At the MEAM (force field) level, AlN (space group F-43m) (remark: without LO-TO splitting) shows a top optical phonon of 805 cm⁻¹. When AlN (F-43m) is measured, the highest zone-centre phonon is 646 cm⁻¹ (film, infrared spectroscopic ellipsometry).
At the r2SCAN+SOC level, Ta2NbHfN4 (space group Pmm2) shows an energy of formation of -1.35 eV per atom.
At the PBEsol level, Ag3NbS4 (space group No. 215) (remark: without LO-TO splitting) shows a top optical phonon of 387 cm⁻¹.
At the r²SCAN level, BeCu2SnSe2S2 (space group C2) shows an energy of formation of -0.56 eV per atom.
According to GFN1-xTB (tight binding), titanium(IV) selenide (space group No. 227) has a volume of 20.9 Å³ per atom. Experiment gives TiSe2 (P-3m1) a volume of 21.80 Å³/atom (diffraction).
According to PBEsol, As2BaBeSr (space group No. 36) has a density of 4.590 g/cm³, a mean distance to the nearest neighbour of 2.630 Å, a lattice constant a of 4.102 Å, a lattice constant b of 15.98 Å, a lattice constant c of 8.474 Å and a mean distance from the Be site to its 4 nearest neighbours of 2.532 Å.
According to PBEsol, Sr2CdSn3 (space group Cm) has a density of 6.127 g/cm³, a mean distance to the nearest neighbour of 3.084 Å, a lattice constant a of 11.87 Å, a lattice constant b of 4.863 Å, a lattice constant c of 7.701 Å and a β of the conventional cell of 128.3 °.
At the HSE06 level, CaNi3Si6Sr2 (space group No. 12) shows a density of states within about 0.4 eV of the Fermi level of 0.250 states/eV per atom.
At the PBEsol level, AuSbSe2 (space group No. 166) shows a lowest optical phonon at the zone centre (negative if imaginary) of 78.31 cm⁻¹.
At the r2SCAN+D3(BJ) level, Br2HLa (space group No. 160) shows an energy of formation of -1.99 eV per atom.
At the PET-OMAD-S (machine-learned potential) level, Au2LaP2Sr (space group No. 164) (uniaxial [11-20] strain of -2.4%) shows a lowest optical phonon at the zone centre (negative if imaginary) of 64.52 cm⁻¹.
At the r²SCAN level, AlBiGaSb (space group No. 24) shows a volume of 30.6 Å³ per atom.